In the lab, NbYO4 (C2/c) shows a band gap of 4.4 eV (transmittance). At the HSE12 level, monoclinic NbYO4 (C2/m, monoclinic) shows a calculated E_gap of 5.35 eV.
Experiment gives CdZn3Se4 (alloy, F-43m) a band gap of 2.46 eV (film, 15 K, photoluminescence). At the DD-r2SCANH level, CdZn3Se4 (P-4m2) (+1.5% biaxial strain in the (110) plane, other dimensions held) shows a calculated E_gap of 2.21 eV.
At the DFT (PBEsol) level, anti-K2NiF4-type Bi2Ca4O (+1.5% shear strain between [100] and [001]) shows a calculated E_gap of 0.70 eV.
At the evGW@r2SCAN level, tetragonal CaSr4S5 (I4/mmm, tetragonal) shows a calculated E_gap of 4.37 eV.
At the DFT (PBEsol) level, orthorhombic Li2RbO3 (Imm2, orthorhombic) shows a calculated E_gap of 2.24 eV.
According to AM05, monoclinic PbSnGe7Si (Cm, monoclinic) has a calculated E_gap of 0.00 eV.
At the hybrid DFT (HSE06) level, hexagonal Ga2CuAgO4 (P-6m2, hexagonal) shows a calculated E_gap of 1.69 eV.
According to hybrid DFT (HSE06), tetragonal SrGeSSe (P4/mmm, tetragonal) has a calculated E_gap of 1.11 eV.
At the hybrid DFT (HSE06) level, trigonal SnK2H6 (P-3m1, trigonal) shows a calculated E_gap of 1.88 eV.
According to hybrid DFT (HSE06), LaInSe2 (R-3m) has a calculated E_gap of 1.29 eV.
According to hybrid DFT (HSE06), cubic CdO2 has a calculated E_gap of 3.06 eV.
According to DFT-LDA, monoclinic IrNiCo2Zr2 (C2/m, monoclinic) has a calculated E_gap of 0.00 eV.
At the hybrid DFT (HSE06) level, tetragonal ZrScP2 (I41/amd, tetragonal) shows a calculated E_gap of 0.00 eV.
At the hybrid DFT (HSE06) level, rhombohedral Pb5S2Se2Te (R3m, rhombohedral) (-2% uniaxial strain along [0001]) shows a calculated E_gap of 0.72 eV.
At the DFT (PBEsol) level, trigonal Ti2Hf2O (P-3m1, trigonal) shows a calculated E_gap of 0.00 eV.
According to DFT (PBEsol), hexagonal SrLiP (P-6m2, hexagonal) has a calculated E_gap of 0.77 eV.
At the DFT (r2SCAN) level, cubic AgTeF6 (Fm-3m, cubic) (+0.8% biaxial strain in the (111) plane) shows a calculated E_gap of 0.00 eV.
At the r2SCAN+D3(BJ) level, YAlCl6 (C2) shows a calculated E_gap of 5.01 eV.
At the hybrid DFT (HSE06) level, TlIn2H3F6 (C2/m) shows a calculated E_gap of 3.24 eV.
At the DFT (PBEsol) level, rhombohedral InScN2 (R-3m, rhombohedral) (+0.75% biaxial strain in the (0001) plane) shows a calculated E_gap of 1.05 eV.
At the AM05 level, monoclinic PtCu2Ir2 (C2/m, monoclinic) shows a calculated E_gap of 0.00 eV.
According to hybrid DFT (HSE06), tetragonal RuFeSc2 (P4/mmm, tetragonal) has a calculated E_gap of 0.00 eV.
At the hybrid DFT (HSE06) level, monoclinic Zr2NaKO6 (Cm, monoclinic) shows a calculated E_gap of 5.05 eV.
According to HSEsol, Y2Ru2Zn (Immm) has a calculated E_gap of 0.00 eV.
At the DD-PBE0 level, hexagonal PtSrO3 (P63mc, hexagonal) (on the lattice of SrNiO3) shows a calculated E_gap of 2.17 eV.
According to evGW@r2SCAN, orthorhombic BiLi6Sb (Pmmn, orthorhombic) (2 + 2 superlattice) has a calculated E_gap of 1.15 eV.
At the HISS level, monoclinic Ga2In2AsP2Sb (P2, monoclinic) (-2% biaxial strain in the (100) plane) shows a calculated E_gap of 1.06 eV.
According to hybrid DFT (HSE06), tetragonal Al6P5As (P-4m2, tetragonal) (on the lattice of Ga6P5As) has a calculated E_gap of 2.12 eV.
At the HISS level, orthorhombic Al6Ga3ZrHf2 (Fmmm, orthorhombic) shows a calculated E_gap of 0.00 eV.
At the HISS+SOC level, monoclinic KRbAs2F8 (C2, monoclinic) shows a calculated E_gap of 6.98 eV.
According to B3LYP, orthorhombic Al6As5Sb (C222, orthorhombic) has a calculated E_gap of 2.37 eV.
At the PBEsol+U level, LiHgSBr (P3m1) shows a calculated E_gap of 0.35 eV.